{"compound": "ZrPtGe", "space_group": "P-62m, No. 189", "method": "HSE06 hybrid DFT", "remark": "doubtful: it includes the strain energy of another functional's geometry", "formation energy from the elements [eV atom⁻¹]": -1.1}
{"compound": "K2AuBr3Cl", "space_group": "Amm2", "method": "r2SCAN meta-GGA", "density [g/cc]": 3.958, "nearest-neighbor distance averaged over all atoms [Å]": 2.730, "lattice constant a [Å]": 4.215, "b [Å]": 10.24, "lattice parameter c [Å]": 10.70, "average distance between each Br atom and its closest neighbour [Å]": 2.569}
{"compound": "rock-salt ScN", "space_group": "Fm-3m", "system": "+1.5% uniaxial strain along [111]", "method": "WC", "mean density of states in a window of roughly ±0.2 eV centred on EF [states/eV per atom]": 0.027}
{"compound": "CaScPt₂Ga₂", "space_group": "P-3m1, No. 164", "system": "constrained to the SrScPt₂Ga₂ lattice", "method": "r2SCAN meta-GGA", "calculated bandgap energy [eV]": 0.0}
{"compound": "ordered K₀.₅Na₀.₅TaO₃", "space_group": "Fm-3m, No. 225", "system": "under biaxial strain of -3% in the (001) plane", "method": "HSE06 hybrid DFT", "density [g/cc]": 7.279, "nearest-neighbor distance averaged over all atoms [Å]": 2.099, "shortest Ta–neighbor distance in the first coordination shell [Å]": 1.923, "longest Ta–neighbour distance in the first coordination sphere [Å]": 2.005, "strain perpendicular to the (001) plane [%]": 1.128}
{"compound": "MnCo₃Ga₄", "space_group": "P4/mmm, No. 123", "method": "r2SCAN meta-GGA", "remark": "doubtful", "formation energy from the elements [eV atom⁻¹]": -0.2}
{"compound": "wolframite InTaO₄", "method": "G0W0+BSE", "binding energy of the lowest Q = 0 exciton [eV]": 0.749, "spectral position of the lowest-energy bright exciton [eV]": 4.964, "refractive index n at 589 nm with electron-hole interaction": 2.158}
{"compound": "Rb₂YbCl₄", "space_group": "I4/mmm, No. 139", "method": "GGA-PBEsol", "me* [m₀]": 0.41}
{"compound": "B19 MoPt", "system": "ε_[001] = -1%, uniaxial", "method": "MEAM (force field)", "lowest zone-centre optic mode frequency (negative when imaginary) [cm^-1]": 84.07}
{"compound": "hcp Ti", "system": "ε_[0001] = -1%, uniaxial", "method": "HISS", "cell volume per atom [Å³ per atom]": 17, "experiment": "unstrained Ti (P63/mmc): volume = 17.66 Å³/atom (diffraction)"}
{"compound": "Ta₅W", "space_group": "P4/mmm, No. 123", "method": "HSE06 hybrid DFT", "mean density of states in a window of roughly ±0.2 eV centred on EF [states/eV per atom]": 0.987}
{"compound": "NiWO4", "space_group": "P2/c", "method": "r2SCAN+SOC", "remark": "not the ground state", "magnetic moment [μB/atom]": 0.3}
{"compound": "NiSiO₃", "space_group": "R-3, No. 148", "method": "HSE06 hybrid DFT", "largest local magnetic moment (spin contribution) [Bohr magnetons]": 1.739}
{"compound": "W₃Rh₅", "space_group": "Amm2, No. 38", "method": "GGA-PBEsol", "formation energy from the elements [eV atom⁻¹]": -0.2}
{"compound": "ordered Ge₀.₇Si₀.₃", "space_group": "Imm2, No. 44", "method": "r2SCAN meta-GGA", "formation energy from the elements [eV atom⁻¹]": 0.0}
{"compound": "ordered Sn₀.₅Ge₀.₅", "space_group": "P3m1, No. 156", "system": "1.5 GPa", "method": "DFT-LDA", "mean density of states in a window of roughly ±0.2 eV centred on EF [states/eV per atom]": 0.115}
{"compound": "BaZnO₂", "space_group": "P3₁21, No. 152", "system": "ε_[1-100] = -3%, uniaxial", "method": "rigid-ion Morse (force field)", "strain energy per atom [meV/atom]": 3.543, "tension-positive uniaxial stress [GPa]": -2.199}
{"compound": "Al₂B₄N₅Sb", "space_group": "R3, No. 146", "system": "constrained to the Al₂B₄N₅As lattice", "method": "GGA-PBEsol", "calculated lowest direct band-gap energy E_dir [eV]": 2.593}
{"compound": "InMoO4F", "space_group": "C2/m", "system": "-1.5% uniaxial strain along [001]", "method": "GGA-PBEsol", "strain energy per atom [meV/atom]": 0.152, "tension-positive uniaxial stress [GPa]": -0.166}
{"compound": "ZrIr₂", "space_group": "Cmmm, No. 65", "method": "GGA-PBEsol", "mean density of states in a window of roughly ±0.2 eV centred on EF [states/eV per atom]": 0.600}
{"compound": "ordered Sn₀.₂₅Ge₀.₆₂₅Si₀.₁₂₅", "space_group": "P3m1, No. 156", "system": "ε_[0001] = +1.5%, uniaxial", "method": "GFN1-xTB (tight binding)", "strain energy per atom [meV/atom]": 1.762, "tension-positive uniaxial stress [GPa]": 1.382}
{"compound": "Y4Au3Li", "space_group": "P4/mmm", "method": "PET-OMat-S (machine-learned potential)", "formation energy from the elements [eV atom⁻¹]": -0.6}
{"compound": "Sr₅MgS₆", "space_group": "C2/m, No. 12", "system": "ε_[010] = -1.2%, uniaxial", "method": "PET-OMat-S (machine-learned potential)", "remark": "without LO-TO splitting", "top zone-centre optical mode [cm^-1]": 259}
{"compound": "TaPd", "space_group": "P4/mmm, No. 123", "method": "WC", "mean density of states in a window of roughly ±0.2 eV centred on EF [states/eV per atom]": 0.745, "⟨vF⟩ [10⁵ m/s]": 5.181, "VRH shear modulus G [GPa]": 81.22, "VRH-averaged elastic modulus E [GPa]": 218.6, "second-order elastic constant C11 [GPa]": 415.2, "second-order elastic constant C12 [GPa]": 114.9}
{"compound": "V₅W₄", "space_group": "P-3m1, No. 164", "method": "HISS", "mean density of states in a window of roughly ±0.2 eV centred on EF [states/eV per atom]": 0.714}
{"compound": "TiWP₂", "space_group": "P-3m1, No. 164", "method": "HSE06 hybrid DFT", "lowest zone-centre optic mode frequency (negative when imaginary) [cm^-1]": 209.0}
{"compound": "ordered Ta₂Ga₀.₅In₀.₅C", "space_group": "P-6m2, No. 187", "method": "PET-OMat-S (machine-learned potential)", "remark": "without LO-TO splitting", "top zone-centre optical mode [cm^-1]": 665}
{"compound": "hexagonal Be₃N₂", "system": "under biaxial strain of +2.4% in the (0001) plane", "method": "HSE06 hybrid DFT", "lowest zone-centre optic mode frequency (negative when imaginary) [cm^-1]": 200.7}
{"compound": "Hf₂SnS₄TeSe", "space_group": "Cm, No. 8", "system": "strained +1.12% in shear between [100] and [010]", "method": "r2SCAN+D3(BJ)", "remark": "without LO-TO splitting", "top zone-centre optical mode [cm^-1]": 319}
{"compound": "Ag2ZnPbTe4", "space_group": "I-4", "method": "r2SCAN meta-GGA", "mean density of states in a window of roughly ±0.2 eV centred on EF [states/eV per atom]": 0.134}
{"compound": "MgZrGa₂", "space_group": "P4/mmm, No. 123", "method": "GGA-PBEsol", "lowest zone-centre optic mode frequency (negative when imaginary) [cm^-1]": 131.8, "e-ph resistivity at 300 K (I ∥ ab) [micro-ohm cm]": 9.257, "phonon-limited resistivity along the c axis at 300 K [micro-ohm cm]": 7.864, "electron-phonon coupling parameter": 0.212, "electronic mean free path at T = 300 K [nm]": 17.40}
{"compound": "CdAlGaSe₃Te", "space_group": "P1, No. 1", "system": "under biaxial strain of +3% in the (100) plane", "method": "SOGGA", "cell volume per atom [Å³ per atom]": 27}